Computed values

* FeRh2Ni (P-6m2, no. 187): PET-OMat-S (machine-learned potential) formation energy per atom 0.02 eV per atom
* MgIn2Se4 (R-3m, no. 166), In(i)^{0}, 28-atom cell, μ_i = μ_i(pure element): LDA (remark: doubtful: it includes the strain energy of another functional's geometry) defect formation energy 0.88 eV
* CoPd (R-3m, no. 166): PBEsol atomic volume 12.7 Å^3/atom
* (110)-oriented WGeSi surface (I4mm, no. 107), film thickness 11.5 Å: vdW-DF (remark: doubtful: it includes the strain energy of another functional's geometry) γ_surf 1.75 J/m^2
* (100)-oriented Ru5Ni surface (Pmn21, no. 31), film thickness 8.1 Å: r2SCAN+rVV10 density of states within about 0.2 eV of the Fermi energy 1.436 states/eV per atom
* MoNiP (P-62m, no. 189), V(P)^{0} (3-fold site), calculated in a cell of 27 atoms: PBE density of states within about 0.4 eV of the Fermi energy 0.643 states/eV per atom
* lautite (CuAsS) (Pnma), neutral As interstitial, 24-atom cell: r2SCAN (remark: doubtful) density of states within about 0.4 eV of the Fermi energy 0.182 states/eV per atom
* ScAl5N6 (R3), neutral Al vacancy (site 2 of 3), 24-atom cell, from the pure elements: PET-OMat-S (machine-learned potential) defect formation energy 9.02 eV
* (110)-oriented NaCl-type RbH surface, film thickness 12.6 Å: HSE06@PBE calculated VBM–CBM gap 3.13 eV [experiment: bulk RbH (Fm-3m): optical gap 4.91 eV (at an unstated temperature, by optical transmission)]
* FeCo5 (P-6m2), Ni substituting for Co (site 3 of 3), 2.22% Ni: PBEsol density of states within about 0.4 eV of the Fermi energy 1.195 states/eV per atom, spin polarization P close to the Fermi level -27.98 %, net spin magnetisation per cell 89.91 μ_B, maximum local spin moment 2.145 μ_B
* Ru2CoCuAl8 (P4/mmm), Pd substituting for Ru (next to 8 Al and 2 Co), 1 in 8: MACE-MPA-0 (machine-learned potential) substitution energy 0.52 eV
* wurtzite InN (P63mc, no. 186), C(N), 25% C substitution: r2SCAN unit cell dimension a 3.545 angstrom, length of lattice vector c 5.868 angstrom, mean dopant–neighbour distance over the 4 closest atoms 2.215 angstrom, relative change in mean atomic volume 2.056 %